- Pd<sub>2</sub>PTe<sub>3</sub> in P-3m1, no. 164: DFT (PBEsol) volume 22 Å³ per atom
- Hf<sub>3</sub>Zr<sub>3</sub>CoBi<sub>2</sub> in P-62m, no. 189: DFT (PBEsol) volume 21 Å³ per atom
- paramelaconite (Cu<sub>4</sub>O<sub>3</sub>), -1.5% uniaxial strain along [100]: MACE-MPA-0 (machine-learned potential) volume 12 Å³ per atom; vs lab value: unstrained Cu4O3 (I41/amd): volume 12.09 Å³/atom (diffraction)
- AsTe in Fm-3m, no. 225, +1% uniaxial strain along [001]: OFR2 volume 25 Å³ per atom
- Tl5HF4 in C2/m: PET-MAD-S 1.6 (machine-learned potential) volume 21 Å³ per atom
- Hf<sub>2</sub>TiS<sub>2</sub>Se<sub>4</sub> in P-3m1, no. 164: rev-vdW-DF2 volume 23 Å³ per atom
- ordered Ca<sub>3</sub>Sn<sub>0.5</sub>Si<sub>0.5</sub>O in P4/mmm, no. 123, +2.4% biaxial strain in the (110) plane: SOGGA11 volume 24 Å³ per atom
- Ni7PtSn8 in P-3m1, -2.25% uniaxial strain along [1-100]: DFT (PBEsol) volume 17 Å³ per atom